Calculated properties

compound, space group, functional, result, measured
AlYGe, #63, r2SCAN meta-GGA, atomic volume 20.3 Å³ per atom, volume 20.31 Å³/atom (diffraction)
strontium hydroxyfluoride (Sr(OH)F), #31, "r²SCAN, of the electrons alone, at long wavelengths", RI 1.514; birefringence 0.025, -
Pb2SrNa2Te4, #166, DD-r²SCANH with spin-orbit coupling, difference between the lowest direct and fundamental band gaps (E_dir − Eg) in DD-r2SCANH 0.00 eV, -
TbMgNi4H4, Pmn21, r2SCAN meta-GGA, E_f -0.33 eV atom⁻¹, -
CuScSi, #51, r2SCAN meta-GGA, net spin moment 0.00 Bohr magnetons per atom, -
SnRa3Se3S, #36, r²SCAN+rVV10, CBM effective mass 0.64 m_e, -
CsSbSe2, #14, r²SCAN+rVV10, E_f -0.82 eV atom⁻¹, -
Cs5TaCu2P4, P21/c, r2SCAN meta-GGA, E_f -0.50 eV atom⁻¹, -